Computed values

formula  space group  system  method  remark  result  experiment
Ag$_6$SeO$_6$  R$\bar{3}$, #148  (11$\bar{2}$0) plane strained biaxially by +1%  HSE06  -  computed energy gap 0.9 eV  -
BaCaCu$_8$Sb$_4$  C2/m, #12  -  MACE-MPA-0 (machine-learned potential)  -  VRH shear modulus G 17.15 GPa; Young's modulus E in the Hill approximation 46.15 GPa; Poisson's ratio (Hill) 0.345; v$_L$ (polycrystal) 3.276 km/s; transverse elastic wave velocity in the polycrystal 1.593 km/s; Θ$_D$ (elastic) 194.5 K  -
BeZn$_3$Cd$_6$S$_2$Te$_8$  P1, #1  -  PBEsol  -  E$_{form}$ -0.4 eV atom⁻¹  -
InGaAl₂O₆  Cm  -  PBEsol  doubtful  direction-averaged hole mass m$_h$ (harmonic mean) 0.943 m0  -
V$_2$MoIr$_9$  P4/mmm, #123  -  PBEsol  without LO-TO splitting  ω$_{max}$(Γ) 267 cm^-1  -
CaLa$_2$Ag$_6$  P6/mmm, #191  -  PET-OMat-S (machine-learned potential)  -  VRH shear modulus G 13.57 GPa; Young's modulus E in the Hill approximation 37.11 GPa; elastic stiffness coefficient c$_{11}$ 87.42 GPa; elastic stiffness coefficient c$_{12}$ 59.60 GPa; elastic stiffness coefficient c$_{13}$ 38.04 GPa; elastic stiffness coefficient c$_{33}$ 39.09 GPa  -
MgZrPt  P$\bar{6}$2m, #189  -  PBEsol  -  D$_{calc}$ 9.301 g cm⁻³; mean NN distance 2.719 Å; unit-cell edge length a 7.232 Å; cell length c 3.673 Å; avg. 1NN shell distance (Pt site) 2.765 Å  -
Rh$_2$Ir$_4$In$_7$Sn  Pm, #6  -  HSE06  -  E$_{form}$ -0.2 eV atom⁻¹  -
La$_4$As$_2$SSe$_2$  C2/m, #12  +2% [010] uniaxial strain, lateral dimensions fixed  r2SCAN  -  mean NN distance 2.968 Å; minimum first-shell distance around S 2.866 Å; maximum distance from S to its first-shell neighbors 2.866 Å  -
chromium diboride  R$\bar{3}$m, #166  -  r2SCAN  -  density of states N(E) averaged over approximately E$_F$ ± 0.2 eV 0.369 states/eV per atom  -
FeTl$_3$  P4$_2$/mnm, #136  -  HSE06  -  largest local spin magnetic moment μ$_{spin}$ 3.193 μB  -
ScHfTaO$_6$  P$\bar{3}$1c, #163  -  HSE06  -  average electron effective mass 1.12 m0  -
CsKCa$_2$As$_2$  P4mm, #99  -  PET-OMat-S (machine-learned potential)  without LO-TO splitting  ω$_{max}$(Γ) 210 cm^-1  -
aluminum antimonide  Cmcm, #63  -  RPA@r2SCAN  doubtful: it includes the strain energy of another functional's geometry  E$_{form}$ -0.1 eV atom⁻¹  AlSb (F-43m): formation enthalpy -50.4 kJ/mol (298 K)
Mo$_3$PtS$_7$Te  Pm, #6  -  rev-vdW-DF2  -  volume per atom 20 Å^3/atom  -
1T-niobium diselenide  P$\bar{3}$m1, #164  +2.4% [1$\bar{1}$00] uniaxial strain, lateral dimensions fixed  HSE06+D3(BJ)  -  density of states N(E) averaged over approximately E$_F$ ± 0.2 eV 0.542 states/eV per atom; mean carrier speed at the Fermi energy 5.105 10⁵ m/s  -
Li2EuGeS4  I-42m  -  HSE06  -  largest local spin magnetic moment μ$_{spin}$ 6.713 μB  -
C11H24Cl6Ga2Te2  P-1  -  DD-RSH-CAM  -  computed smallest valence-to-conduction band gap at the same k-point 6.814 eV  -
CClN  P4/nmm, #129  -  r2SCAN+rVV10  -  average electron effective mass 0.80 m0  -
RuMo$_3$  P2$_1$/m, #11  -  r2SCAN+rVV10  -  computed energy gap 0.0 eV  RuMo3 (phase not stated): band gap 0 eV (a metal, no gap)
Mo$_4$S$_3$SeTe$_4$  P3m1, #156  (0001) plane strained biaxially by +1.5%  rev-vdW-DF2  -  strain energy E$_s$ 5.665 meV per atom; mean biaxial stress (tension positive) 2.809 GPa  -
Ag2AuSb4  C2/m  -  LDA  -  E$_{form}$ 0.1 eV atom⁻¹  -
Pd$_3$Ga$_2$  P$\bar{3}$m1, #164  -  PET-MAD-S 1.6 (machine-learned potential)  without LO-TO splitting  ω$_{max}$(Γ) 214 cm^-1  -
Ag2Al2S3Te  C2  -0.8% uniaxial strain along [001]  PBEsol  -  strain energy E$_s$ 0.173 meV per atom; longitudinal stress in uniaxial tension (+) or compression (−) -0.293 GPa  -
Cu$_4$AgAl$_5$  P4/mmm, #123  uniaxially strained by -2.4% along [110]  PET-OMAD-S (machine-learned potential)  -  volume per atom 14 Å^3/atom  -
MgLa$_2$TaO$_6$  R$\bar{3}$, #148  -  PBEsol  -  volume per atom 13 Å^3/atom  -
niobium monotelluride  P6$_3$/mmc, #194  -  PBEsol  -  volume per atom 21 Å^3/atom  -
Pb$_2$Sn$_4$MgCdTe$_8$  Fmmm, #69  -  r2SCAN  -  D$_{calc}$ 6.705 g cm⁻³; mean NN distance 3.098 Å; unit-cell edge length a 8.908 Å; b-axis lattice constant 12.73 Å; cell length c 17.88 Å; mean distance between the magnesium site and the 6 closest atoms 3.044 Å  -
GeO2  Fm-3m  -  r2SCAN+D3(BJ)  -  D$_{calc}$ 6.518 g cm⁻³; mean NN distance 2.053 Å; unit-cell edge length a 4.742 Å; mean distance between the germanium site and the 8 closest atoms 2.053 Å  GeO2 (phase not stated): density 4.228 g/cm³ (given as specific gravity)
C$_2$ZnN$_2$  I$\bar{4}$2d, #122  under an applied pressure of 12 GPa  HSE06+D3  -  volume per atom 13 Å^3/atom  -
HfZrW$_2$C$_4$  P2/m, #10  -  PET-OMAD-S (machine-learned potential)  -  E$_{form}$ -0.5 eV atom⁻¹  -
URhAl  P-62m  -  N12  -  net spin moment 0.7 μB/atom  saturation moment per atom 0.35 μB (single crystal, 2 K, SQUID magnetometry)